RbScS₂O₈ (P3̄), neutral H at an interstitial site, 36 atoms per supercell by hybrid DFT (HSE06) (remark: doubtful: the cells may differ in a second way, such as a distortion that only some of them made, so their differences needn't come from the stated change) => theoretical widest gap near the Fermi level 6.087 eV, theoretical gap between filled and empty levels 6.087 eV
antiperovskite Sr₃SnO (Pm3̄m), substitutional Ge impurity at the Sn site, 1 in every 7 substituted by HISS => theoretical widest gap near the Fermi level 0.343 eV, theoretical gap between filled and empty levels 0.343 eV
SnI₂O₆F₂ (P2₁), neutral vacant I site (site 2 of 2), 44 atoms per supercell by rVV10 => theoretical widest gap near the Fermi level 1.458 eV, theoretical gap between filled and empty levels 1.086 eV [experimental value: undoped SnI2O6F2 (P21): band gap = 4.08 eV]
RbNaCuAs (P2₁/m), neutral Xe at an interstitial site, 32 atoms per supercell by hybrid DFT (HSE06) => theoretical widest gap near the Fermi level 1.324 eV, theoretical gap between filled and empty levels 1.324 eV